DFT results

Mg2PbSnSe4 in P2/m
functional: PET-MAD-S 1.6 (machine-learned potential)
formation energy per atom: -0.97 eV per atom

monoclinic ordered AgInTe₀.₅Se₁.₅ in C2, No. 5
functional: DFT-r2SCAN
formation energy per atom: -0.49 eV per atom

PbHOBr in P63mc
functional: MS2
remark: doubtful: it includes the strain energy of another functional's geometry
formation energy per atom: -1.05 eV per atom

monoclinic PbCdSn₂Te₄ in P2/m, No. 10
functional: LAK
formation energy per atom: -0.28 eV per atom

rhombohedral Cs₂Rb₂CdP₂ in R3̄m, No. 166
functional: PBEsol+D3(BJ)
remark: doubtful: it includes the strain energy of another functional's geometry
formation energy per atom: -0.32 eV per atom

monoclinic Zn₂SnGe₂O₈ in C2/m, No. 12
functional: MACE-MPA-0+D3(BJ) (machine-learned potential)
formation energy per atom: -1.74 eV per atom

orthorhombic IrCu₂Al₃ in Cmmm, No. 65
functional: DFT (LDA)
remark: doubtful: it includes the strain energy of another functional's geometry
formation energy per atom: -0.46 eV per atom

monoclinic ordered Cd₀.₅Hg₀.₅S₀.₂₅Se₀.₇₅ in Pm, No. 6
functional: PET-MAD-S 1.6 (machine-learned potential)
formation energy per atom: -0.51 eV per atom

trigonal Y₂S₃ in P3̄m1, No. 164
functional: RPA@r2SCAN
remark: doubtful: it includes the strain energy of another functional's geometry
formation energy per atom: -2.38 eV per atom
observed: Y2S3 (P21/m): formation enthalpy = -1180 kJ/mol (298 K)

Ti4RhCu in Cmmm
functional: OFR2
remark: doubtful: it includes the strain energy of another functional's geometry
formation energy per atom: -0.36 eV per atom

tetragonal ZrNb₃C₄ in I4/mmm, No. 139
functional: DFT-HSE06
formation energy per atom: -0.77 eV per atom

V3AuCu in I4mm
functional: PET-OMat-S (machine-learned potential)
formation energy per atom: -0.05 eV per atom

tetragonal Co₂FeAl in P4/mmm, No. 123
functional: TM
formation energy per atom: -0.36 eV per atom
observed: Co2FeAl (alloy, Pm-3m): formation enthalpy = -90 kJ/mol (298 K, high-temperature direct synthesis calorimetry)

tetragonal ordered Au₄Sn₀.₅Si₀.₅ in P4̄2m, No. 111
functional: DFT (LDA)
formation energy per atom: 0.06 eV per atom

Mg4Pd3AuAl2 in C2
functional: LAK
remark: doubtful: it includes the strain energy of another functional's geometry
formation energy per atom: -0.51 eV per atom

KPt2Se3 in R-3m
functional: DFT-PBEsol
formation energy per atom: -0.62 eV per atom